Computed values

- Sb<sub>2</sub>N<sub>5</sub>F<sub>11</sub> (space group No. 15), (20-1) surface: r2SCAN+rVV10 ionization energy 10.0 eV
- Ba7TiW8O32 (space group I-4): B3LYP volume 17 Å³/atom
- Ge<sub>2</sub>BSb (space group No. 122), (112) surface: r2SCAN meta-GGA surface energy 0.9 J/m2
- A7 phosphorus: vdW-DF3-opt2 calculated band gap 0.0 eV; vs experiment: P (orthorhombic layered black phosphorus, Cmce): band gap 0.3 eV (electrical measurements)
- DyMg<sub>2</sub>Cu<sub>9</sub> (space group No. 194): r2SCAN meta-GGA density 7.64 g/cm³, energy above competing phases -11 meV/atom, states at Fermi level 0.37 per eV per atom
- ZrF<sub>4</sub> (zirconium fluoride) (space group No. 14): HSE06 hybrid DFT calculated band gap 7.8 eV
- PtAg<sub>5</sub> (space group No. 12): r2SCAN meta-GGA calculated band gap 0.0 eV
- B33 HfPt, (110) surface: r2SCAN meta-GGA surface energy 2.0 J/m2
- Ta<sub>3</sub>Nb<sub>2</sub>B<sub>6</sub> (space group No. 65): r2SCAN meta-GGA density 11.19 g/cm³, energy above competing phases 11 meV/atom, cohesive energy 7.56 eV/atom, states at Fermi level 0.24 per eV per atom
- Ba<sub>7</sub>Sr<sub>8</sub>BiO<sub>2</sub>(O<sub>2</sub>)<sub>15</sub> (space group No. 1): r2SCAN meta-GGA volume 16 Å³/atom
- Er<sub>4</sub>AlS<sub>2</sub> (space group No. 63): r2SCAN meta-GGA energy of formation -1.4 eV/atom
- ZrNb<sub>5</sub>C<sub>5</sub> (space group No. 12), (201) surface: r2SCAN meta-GGA surface energy 2.3 J/m2